SrHfO3 (space group Pnma) was studied in r2SCAN, where its volume per atom equals 13.6 Å^3/atom.
Within r2SCAN+rVV10, chromite (FeCr2O4) is found to have a unit-cell edge length a of 8.328 angstrom. When FeCr2O4 (Fd-3m) is measured, a = 8.378 Å (powder).
Within r2SCANh, spinel Sn3N4 is found to have a bulk modulus B0 of 198 GPa. Measurements on Sn3N4 (Fd-3m) find a bulk modulus of 158 GPa (powder, high-pressure X-ray diffraction in argon).
Ba2CuTeO6 (space group #12) was studied in vdW-DF3-opt2, where its E_f equals -1.97 eV atom⁻¹.
rock salt SrO was studied in B3LYP, where its highest Γ-point phonon frequency including LO-TO splitting equals 467 1/cm and its wavenumber of the LO mode at the zone centre equals 467 1/cm. Experiment gives SrO (Fm-3m) a zone-centre LO phonon of 487 cm⁻¹ (cubic).
B2 RhGa (space group Pm-3m) was studied in HSE06, where its volume per atom equals 13.5 Å^3/atom. As measured, RhGa (Pm-3m) has a volume of 13.55 Å³/atom (diffraction).
Within PBE+D3, BiCdO2Cl (space group #11) is found to have an E_f of -1.26 eV atom⁻¹.
CeRu2Si2 (space group I4/mmm) was studied in r2SCAN0, where its spin moment at the Ce site equals 0.99 μB.
CoCr2O4 spinel was studied in r2SCANh, where its unit-cell edge length a equals 8.313 angstrom. In experiments on it, a = 8.332 Å (spinel, X-ray diffraction).
Cr23C6 (space group #225) was studied in rev-vdW-DF2, where its E_f equals -0.11 eV atom⁻¹. As measured, Cr23C6 (Fm-3m) has a formation enthalpy of -364.84 kJ/mol.
Within BLYP, orthorhombic As2O5 is found to have a volume per atom of 13.3 Å^3/atom. Experimentally, it has a volume of 12.07 Å³/atom (diffraction).
Within PBE0, Be4B (space group #129) is found to have a second-order elastic constant C33 of 306 GPa, a second-order elastic constant C44 of 179 GPa and a second-order elastic constant C66 of 115 GPa.
Heusler Ru2HfSn (space group #225) was studied in r2SCAN+D3, where its unit-cell edge length a equals 6.377 angstrom.
Li2SiO3 (space group #36) (geometry: r2SCAN) was studied in HISS, where its computed band gap equals 8.24 eV.
antiferroelectric KCN was studied in PBEsol, where its shear modulus of a randomly oriented polycrystal equals 5.87 GPa, its Young's modulus (isotropic average) equals 15.8 GPa and its Poisson's ratio (polycrystalline average) equals 0.343.
Within BEEF-vdW, with its ensemble's spread, Heusler Ni2NbGa (space group #225) is found to have an E_f of -0.33 eV atom⁻¹.
Within r2SCAN+D3, B2 RuAl is found to have a net magnetic moment μ of 0.00 μ_B/atom.
Within revPBE, Yb2Ni12P7 (space group P-6) is found to have an E_f of -0.70 eV atom⁻¹.
La5Ge3 (space group #193) was studied in RPBE, where its volume per atom equals 31.6 Å^3/atom.
CuInTe2 (space group I-42d) was studied in PBEsol, where its unit-cell edge length a equals 6.180 angstrom and its lattice constant c equals 12.391 angstrom. In the lab, it shows a = 6.179, c = 12.36 Å.
Within PBE, orthorhombic BiTaO4 is found to have a volume per atom of 14.4 Å^3/atom. As measured, BiTaO4 (Pnna) has a volume of 13.72 Å³/atom (diffraction).
pyrite-type PtSb2 was studied in PBEsol, where its unit-cell edge length a equals 6.462 angstrom. When it is measured, a = 6.44 Å (pyrite type).
Within vdW-DF-cx, layered perovskite Sr2RuO4 (space group #139) is found to have a bulk modulus B0 of 150 GPa.
ThOTe (space group #129) was studied in RPBE (remark: it relaxed far from the starting structure), where its unit-cell edge length a equals 4.053 angstrom and its lattice constant c equals 11.488 angstrom. In the lab, ThOTe (P4/nmm) shows a = 4.117, c = 7.529 Å (100 K, diffraction).
Within optB86b-vdW, K2Mn(SO4)2·2H2O (space group #2) is found to have a spin moment at the Mn site of 4.17 μB.
filled skutterudite CeFe4P12 (space group #204) was studied in PBE+D3, where its second-order elastic constant C33 equals 382 GPa, its second-order elastic constant C44 equals 135 GPa and its second-order elastic constant C66 equals 135 GPa.
Ba3V4O13 (space group C2/c) was studied in BLYP (remark: it relaxed far from the starting structure), where its E_f equals -2.92 eV atom⁻¹.
CaTa4O11 (space group P6322) was studied in HSE06, where its volume per atom equals 12.8 Å^3/atom. In the lab, it shows a volume of 12.84 Å³/atom (diffraction).
rutile MgF2 was studied in revTPSS, where its computed direct band gap equals 7.17 eV. When MgF2 (P42/mnm) is measured, the band gap is 12.4 eV (reflectance).
filled skutterudite LaRu4P12 was studied in BEEF-vdW, where its shear modulus of a randomly oriented polycrystal equals 98.9 GPa, its Young's modulus (isotropic average) equals 245 GPa, its Poisson's ratio (polycrystalline average) equals 0.238, its second-order elastic constant C11 equals 282 GPa, its second-order elastic constant C12 equals 92.5 GPa and its second-order elastic constant C13 equals 92.5 GPa.
Within r2SCANh, Cd4P2I3 (space group #61) (after r2SCAN+rVV10 structural relaxation) is found to have a computed direct band gap of 2.52 eV.
rock-salt ScN (space group Fm-3m) was studied in r2SCAN, where its volume per atom equals 11.4 Å^3/atom. Measurements on it find a volume of 11.39 Å³/atom (diffraction).